We ran rVV10 on an ultrathin sheet of CuCrBr4 in P2/m (2-layer slab) and found that its cleavage energy is 0.31 J/m^2.
When ordered PbTe0.75S0.25 in Pm-3m is calculated with DFT-LDA, the average volume per atom is 30.6 Å^3/atom.
When the (11-20) surface plane of CoCu in P-6m2 (6.1 Å thick layer) is calculated with DFT (PBEsol), the γ_surf is 2.33 J/m^2.
When an ultrathin sheet of GeBi2Te4 in R-3m (2-layer slab) is calculated with DFT (PBEsol), the computed band gap is 0.60 eV. In experiments on bulk GeBi2Te4 (R-3m), the band gap is 0.2 eV (0 K).
When the (11-20) surface plane of NiSnAs2 in R3m (6.0 Å thick layer) is calculated with DFT-LDA (remark: doubtful: it includes the strain energy of another functional's geometry), the γ_surf is 0.70 J/m^2.
We ran DFT (PBE) on the (100) surface of B19 MoIr in Pmma (11.1 Å film) and found that its average nearest-neighbor distance ⟨dNN⟩ is 2.666 Å, its z_max − z_min of the slab's atomic positions is 8.789 Å and its minimum distance between any two atoms is 2.643 Å.
When an ultrathin sheet of ordered Hf0.5Zr0.5O2 in C2/m (2-layer slab) is calculated with rVV10, the CBM depth below vacuum is 3.61 eV.
We ran PET-OMat-S (machine-learned potential) on a neutral missing Si atom (V_Si) in Ta3NbSi4C8 in I-4m2 (32-site supercell, all Δμ = 0 relative to the elemental phases) and found that its energy of formation is 2.21 eV.
We ran DFT (PBE) on the (11-20) surface of wurtzite GaAs in P63mc (10.2 Å film) and found that its ionization potential is 5.12 eV. Measurements on GaAs (F-43m) find an ionisation energy of 5.47 eV (vacuum-cleaved surface).
We ran HSE03 on a neutral Ga-on-As antisite (Ga_As) (site 1 of 6) in GaAl5As6 in P3m1 (48-site supercell) and found that its computed largest energy gap near the Fermi level is 0.471 eV and its computed E_gap (HOMO-LUMO) is 0.000 eV.
We ran MACE-MPA-0 (machine-learned potential) on the (110) surface plane of MnFeB8 in P2/m (5.0 Å thick layer) and found that its γ_surf is 1.86 J/m^2.
When the (0001) surface plane of β-trisilicon tetranitride (7.3 Å thick layer) is calculated with DFT (PBEsol), the γ_surf is 2.88 J/m^2. In the lab, Si3N4 (phase not stated) shows a mean surface energy of 1.8 J/m² (clean powder surface).
We ran PET-OMAD-S (machine-learned potential) on CaF2-type platinum dialuminide and found that its formation enthalpy is -0.86 eV/atom. As measured, PtAl2 (Fm-3m) has a formation enthalpy of -252 kJ/mol (quoted from the de Boer and Pretorius compilations).
We ran DFT (PBEsol) on a neutral vanadium-on-Na antisite (site 1 of 2) in trisodium orthovanadate in I-42m (32-atom simulation cell, +2.4% equibiaxial strain parallel to (001)) and found that its mean radial shift ⟨Δr⟩ of the defect's first neighbours (negative if inward) is -0.352 Å and its maximum host-atom displacement is 0.355 Å.
We ran MACE-MPA-0+D3(BJ) (machine-learned potential) on Hg7SeSTe5 in Cm and found that its B0 is 39 GPa.
When the (110) surface plane of hawleyite (cadmium monosulfide) (10.3 Å thick layer) is calculated with hybrid DFT (HSE06), the ionization potential is 6.58 eV. As measured, CdS (phase not stated) has an ionisation energy of 6.7 eV (single crystal, (110) face, 1x1 surface).
When a sheet of SnCuO2 in Cm (1 layer) is calculated with r²SCAN+rVV10, the cleavage energy is 0.47 J/m^2.
We ran SevenNet-0 (machine-learned potential) on the (111) surface plane of CrAu3 in Pm-3m (9.3 Å thick layer) and found that its γ_surf is 0.71 J/m^2.
We ran DFT (PBEsol) on the (11-20) surface plane of In4NP3 in R3m (4.1 Å thick layer) and found that its CBM depth below vacuum is 3.70 eV.
When the (100) surface plane of cotunnite-type calcium dihydride in Pnma (5.9 Å thick layer) is calculated with DFT (PBE), the γ_surf is 0.55 J/m^2.
We ran DFT (PBEsol) on Ni2Si in P-62m and found that its average volume per atom is 10.7 Å^3/atom. In the lab, Ni2Si (P63/mmc) shows a volume of 10.51 Å³/atom (diffraction).
We ran HSE06@PBE on an ultrathin sheet of Mo3S4Se2 (remark: doubtful) and found that its ionization potential is 6.11 eV.
We ran HSE06@PBE on the (100) surface plane of ferroelectric orthorhombic zirconium(IV) oxide (10.5 Å thick layer) (remark: doubtful: the cells may differ in a second way, such as a distortion that only some of them made, so their differences needn't come from the stated change) and found that its computed band gap is 5.45 eV. In experiments on ZrO2 (phase not stated), the band gap is 5.8 eV (gate oxide).
We ran SevenNet-l3i5 (machine-learned potential) on an ultrathin sheet of As2Sb2Br3Cl3I6 and found that its E_mix (reference: AsSbCl3I3 and AsSbBr3I3 sheets of the same type) is 0.473 meV atom⁻¹.